Calculated properties

At the DFT-r2SCAN level, the (101) face of Y2BiO2 in I4/mmm, no. 139 (d_slab = 3.7 Å) shows a D(E) averaged from about 0.2 eV below to about 0.2 eV above E_F of 0.340 states/eV per atom. As measured, HfO2 (P21/c) has a volume of 11.53 Å³/atom (diffraction). According to CHGNet 0.3.0 (machine-learned potential), HfO2 in P42/nmc, no. 137 has a V/N of 11.3 Å^3/atom. In experiments on Bi2Te2Se (kawazulite, rhombohedral tetradymite-type, R-3m), the band gap is 0.3 eV (single crystal, 295 K, infrared reflectance with Kramers-Kronig analysis). According to HSE06@PBE, Bi2Te2Se in R3m, no. 160 has a calculated band gap E_g of 0.70 eV. According to DFT-PBE, InGa3NAs3 in Pmm2, no. 25 has a lattice constant a of 3.958 Å, a b lattice parameter of 7.847 Å, a c lattice constant of 5.547 Å, a crystallographic density D_x of 5.424 g/cm^3, an avg. NN distance r_NN of 2.258 Å and a mean nearest-neighbor distance d_NN(Ga) of 2.146 Å. At the DFT-PBEsol level, HfTi3O8 in C222 shows a one-third of the trace of the high-frequency dielectric tensor of 5.989 and a zero-frequency electronic refractive index (directional average) of 2.447. According to DFT-PBE, a neutral Te-on-S antisite (site 1 of 2) in a sheet of In4TeSeS2 (32-atom cell, from the pure elements) has an energy of formation of 0.34 eV. At the PBE+D3 level, the (111) face of cuprite Cu2O (d_slab = 7.3 Å) (remark: doubtful: it includes the strain energy of another functional's geometry) shows a surface energy σ of 1.10 J/m². According to DFT-HSE06, LaP3O9 in C2221 has a calculated largest gap near E_F of 7.560 eV and a calculated E_gap (HOMO-LUMO) of 7.560 eV.